We ran r2SCAN on gallium(III) arsenide [P6₃/mmc] and found that its volume is 19 Å³ per atom. When GaAs (F-43m) is measured, the volume is 22.59 Å³/atom (diffraction).
We ran r2SCAN+D3(BJ) on TaSnPt2Te8 [P2/m] and found that its mean distance from the Te site to its 3 nearest neighbours is 2.800 Å.
We ran GLLB-SC on C₃Si₂Sn [Cmc2₁] and found that its mean electron effective mass is 0.37 electron masses.
When CdCu₂HfO₄ [P3̄m1] is calculated with PBE, the formation energy is -1.4 eV per atom.
When ordered RuGe₀.₂₅Si₀.₇₅ [R3] (ε_biax = +3.6% in the (112̄0) plane, all other strains zero) is calculated with r2SCAN0 (remark: doubtful: the step to a band edge, which was taken from another method's bands, may not hold here), the calculated band gap is 1.3 eV.
We ran PBE on AlNbO4 [Cmmm] and found that its calculated band gap is 1.4 eV.
We ran PBE on MnPd₃ [Pm3̄m] (constrained to the MnNi₃ lattice) and found that its density of states within about 0.2 eV of the Fermi level is 0.962 states/eV per atom, its spin polarisation near the Fermi level is 41.49 %, its shear modulus (Hill average) is 157.7 GPa, its Young's modulus (Hill average) is 432.0 GPa, its elastic constant C11 is 659.9 GPa and its elastic constant C12 is 500.1 GPa.
When GeS₄Sb₂ [R3m] is calculated with rev-vdW-DF2, the formation energy is -0.3 eV per atom.